Simulation summary

Zr4AlB7 (P-6m2) by r2SCAN → D_calc 5.767 g/cm3, mean nearest-neighbour distance 2.084 Å, cell length a 6.586 Å, length of lattice vector c 3.585 Å, mean bond length at the B site for 3-fold coordination 1.881 Å, mean bond length at the Al site for 3-fold coordination 2.050 Å
B4P2AsSb (Pmm2, orthorhombic) by HSE06 → calculated smallest valence-to-conduction band gap at the same k-point 1.456 eV
Cd4SnSe2Te3 (R3m, rhombohedral) by r2SCAN → Debye temperature from elastic wave velocities 213.3 K
AlGa4P3As2 (R3m, rhombohedral), biaxially strained by -1.5% in the (10-10) plane by r2SCAN → calculated smallest valence-to-conduction band gap at the same k-point 1.544 eV
SrBaGe (F-43m, cubic) by r2SCAN → average electron effective mass 1.10 m0
AgSb (I4_1/amd, tetragonal) by PBEsol (remark: doubtful) → Fermi-surface average of vF 8.313 10⁵ m/s
InCdTi10 (C2/m, monoclinic), [100] axis strained uniaxially by -1% by PBEsol → frequency of the lowest Γ-point optical mode (negative values denote imaginary frequencies) 77.11 1/cm
Ir3V2 (I4/mmm, tetragonal) by r2SCAN → D_calc 15.95 g/cm3, mean nearest-neighbour distance 2.543 Å, cell length a 3.129 Å, length of lattice vector c 14.43 Å, Ir-site bond distance averaged over the first neighbor shell 2.712 Å
Ir3RuSr8 (Pm-3m, cubic), ε = +2% along [111], all other strain components zero by r2SCAN → mean nearest-neighbour distance 3.133 Å, d_min(Ru–first shell) 3.142 Å, longest Ru bond length in the first coordination shell 3.203 Å
MoTi3 (P4/nmm, tetragonal) by HSE06 → formation enthalpy 0.04 eV per atom
Al3AgIrMo3 (P3m1, trigonal) by BLYP → V/N 17.5 A^3/atom
chalcopyrite ZnSiSb2, biaxially strained by +1% in the (100) plane by SevenNet-0+D3(BJ) (machine-learned potential) (remark: without LO-TO splitting) → highest optical phonon frequency at Γ 320 1/cm
Ni2MoHfGe4 (P4mm, tetragonal) by PET-OMat-S (machine-learned potential) → bulk modulus B 139 GPa
scheelite-type VScO4, (001) plane strained biaxially by +1.5%, remaining dimensions unchanged by GW (G₀W₀@r2SCAN) → calculated smallest valence-to-conduction band gap at the same k-point 4.043 eV [expt.: unstrained VScO4 (I41/amd): optical gap 3.49 eV (77 K, lowest band of the luminescence excitation spectrum)]
Zn2RbCsI6 (Cm, monoclinic) by SevenNet-l3i5 (machine-learned potential) → bulk modulus B 5 GPa
IrKSe2 (R3m, rhombohedral) by r2SCAN → frequency of the lowest Γ-point optical mode (negative values denote imaginary frequencies) 99.80 1/cm, average lattice thermal conductivity at 300 K 7.467 W/(m K), in-plane (⊥ c) lattice thermal conductivity at 300 K 10.21 W/(m K), κL,c(300 K) 1.971 W/(m K), directionally averaged lattice thermal conductivity at 300 K without isotope scattering 7.601 W/(m K)
TiZrHfN3 (P3m1, trigonal) by PET-OMat-S (machine-learned potential) (remark: without LO-TO splitting) → highest optical phonon frequency at Γ 541 1/cm
Ti2WSi6 (C222) by LDA → N(E) within ~0.2 eV of EF 0.276 states/eV per atom
NbZr3 (Pmm2) by LDA → calculated band gap Eg 0.00 eV
AlIn2AuO6 (P-1) by r2SCAN → D_calc 8.103 g/cm3, mean nearest-neighbour distance 1.973 Å, cell length a 3.187 Å, cell length b 5.289 Å, length of lattice vector c 6.823 Å, average Al-site bond length (6 nearest neighbors) 1.987 Å
ordered Sn0.75Ge0.25O2 (P-4m2, tetragonal), biaxially strained by -1% in the (110) plane by PBEsol → low-frequency dielectric constant 16.2
PdYBa2O6 (Fm-3m, cubic) by r2SCAN+rVV10 → V/N 14.4 A^3/atom
CuAuRb2Te2 (P-6m2, hexagonal) by mTASK → calculated band gap Eg 0.00 eV
ZnCu2V (P4/mmm, tetragonal) by PBEsol → Debye temperature from elastic wave velocities 382.8 K